Simulation summary

Crystal	Symmetry	System	Method	Remark	Result	experiment
LaScAl2O6	P-3m1	-	SevenNet-0 (machine-learned potential)	without LO-TO splitting	highest zone-center phonon frequency 829 cm-1	-
Zn2CuIrSc4	R-3m	-	DFT-r2SCAN	-	formation energy -0.6 eV/atom	-
B32 lithium aluminide	-	(001) in-plane biaxial strain of +1.5%	DFT-r2SCAN	-	density of states within about 0.2 eV of the Fermi level 0.136 states/eV per atom; energy relative to the unstrained cell 1.459 meV/atom; mean in-plane stress, positive in tension 1.084 GPa	-
BaTiSi3O9	P-6c2	+0.5% biaxial strain in the (10-10) plane	DFT-r2SCAN	-	volume 14 Å³/atom	unstrained BaTiSi3O9 (P-6c2): volume = 13.31 Å³/atom (diffraction)